Computed values

DFT-PBEsol run on rhombohedral sodium gallium oxide (NaGaO2) [R-3m], neutral O vacancy (VO), 28-atom cell, from the pure elements finished: defect formation energy = 5.34 eV
DFT-PBEsol run on PtNiGeSi [Pmn21] finished: E_form = -0.53 eV per atom
DFT-PBEsol run on trigonal hafnium titanium nitride (HfTi2N3) [P-3m1] finished: density of states within about 0.2 eV of the Fermi energy = 0.354 states/eV per atom
LAK run on hexagonal rhenium carbide (Re2C) [P63/mmc], Ag incorporated on the Re sublattice (AgRe), 6.25% Ag finished: density of states within about 0.4 eV of the Fermi energy = 0.329 states/eV per atom
rSCAN run on Sb4S3Te3 [Cm] finished: calculated electronic band gap = 0.00 eV
DFT-PBE run on Al5GaAs2Sb4 [C2], neutral Sb vacancy (next to 3 Al and 1 Ga), 36-atom cell (remark: doubtful: the moment doesn't fit the electron count, so bands are partly filled on this k-mesh) finished: cell spin magnetic moment = 0.527 μ_B, maximum local spin moment = 0.248 μ_B
PBE+D3(BJ) run on rhombohedral BiSbSeTe2 [R3m], 2D form, 1 layer finished: average nearest-neighbor distance ⟨d_NN⟩ = 3.010 Å, z_max − z_min of the atomic positions = 7.180 Å, a-axis length = 4.218 Å
DFT-PBEsol run on ZnSiO3 [C2/m], (100) surface, 5.9 Å film finished: γ_surf = 0.74 J/m^2
DFT-r2SCAN run on orthorhombic ordered In0.2Al0.8P0.6As0.4(100) surface [Imm2], 6.0 Å film finished: E_vac − E_VBM = 5.52 eV
LAK run on tetragonal ordered Ge0.75Sn0.25 [P-4m2] finished: density of states within about 0.4 eV of the Fermi energy = 0.031 states/eV per atom
DFT-PBEsol run on orthorhombic MnCoPdNi intermetallic [Pmm2], (110)-oriented surface, 8.5 Å film finished: work function φ = 4.86 eV
SevenNet-0+D3(BJ) (machine-learned potential) run on rhombohedral K2Sn2O3 finished: cell volume per atom = 21.1 Å3/atom [measured: volume 21.28 Å³/atom (diffraction)]